Computed values

monoclinic Sn4Si3Ge5 (Cm) was studied in PBE+D3(BJ), where its volume equals 26 Å³ per atom.
Within SCAN, Sn3Si4Ge (Cm) is found to have a volume of 25 Å³ per atom.
Experimentally, SmPd2Ga2 (I4/mmm) has a volume of 18.52 Å³/atom (298 K, diffraction). Within DFT (LDA), tetragonal SmPd2Ga2 (I4/mmm) is found to have a volume of 18 Å³ per atom.
Within PET-OMat-S (machine-learned potential), RbKSr6 (P-6m2) is found to have a volume of 60 Å³ per atom.
Within PET-OMat-S (machine-learned potential), rhombohedral V3CrTe6 (R-3) is found to have a volume of 25 Å³ per atom.
TiCu6Ni (Pmm2) was studied in MACE-MPA-0 (machine-learned potential), where its volume equals 12 Å³ per atom.
monoclinic ordered InP0.25As0.75 (Pm) was studied in DFT-PBEsol, where its volume equals 27 Å³ per atom.
Al2Si2O7 (C2/c) was studied in rigid-ion Morse (force field), where its volume equals 10 Å³ per atom.
Within DFT (LDA), Cu6AlSn (Pmm2) is found to have a volume of 12 Å³ per atom.
In experiments on Au (Fm-3m), the volume is 16.88 Å³/atom (293 K, diffraction). Within DFT-PBEsol, Au (gold) is found to have a volume of 17 Å³ per atom.
tetragonal In2BPAs2 (I-4m2) was studied in MACE-MPA-0+D3(BJ) (machine-learned potential), where its volume equals 22 Å³ per atom.
InAlSb2 (R3m) was studied in PET-MAD-S 1.6 (machine-learned potential), where its volume equals 32 Å³ per atom.
Measurements on Se (P21/c) find a volume of 30.28 Å³/atom (diffraction). simple cubic Se (Pm-3m) was studied in MACE-MPA-0 (machine-learned potential), where its volume equals 23 Å³ per atom.
Within DFT-PBE, cubic ordered GaSb0.75P0.25 (P-43m) is found to have a volume of 28 Å³ per atom.
triclinic ZrGeSi2N4O2 (P1) was studied in DFT-PBEsol, where its volume equals 14 Å³ per atom.
Within DFT-PBEsol, monoclinic Zr4AgCu (C2/m) is found to have a volume of 20 Å³ per atom.
orthorhombic In3As2Sb (F222) was studied in SevenNet-l3i5 (machine-learned potential), where its volume equals 32 Å³ per atom.
monoclinic PdNiGeSi (P21/m) was studied in PET-OMat-S (machine-learned potential), where its volume equals 14 Å³ per atom.
TiNbCN (P4/mmm) was studied in PET-OMat-S (machine-learned potential), where its volume equals 11 Å³ per atom.
Within DFT (LDA), CuPt-ordered In0.5Ga0.5Sb (R3m) is found to have a volume of 30 Å³ per atom.
In experiments on RbF (Fm-3m), the volume is 22.43 Å³/atom (diffraction). Within DFT (r2SCAN), B1 rubidium fluoride is found to have a volume of 22 Å³ per atom.
Within MACE-MPA-0 (machine-learned potential), monoclinic InGa2AlPN3 (Pm) is found to have a volume of 14 Å³ per atom.
monoclinic InAl3AsBi3 (Cm) was studied in PET-OMAD-S (machine-learned potential), where its volume equals 31 Å³ per atom.
Experimentally, Fe2O3 (R-3c) has a volume of 10.06 Å³/atom (diffraction). Within PET-OMat-S (machine-learned potential), Fe2O3 (R-3c) is found to have a volume of 11 Å³ per atom.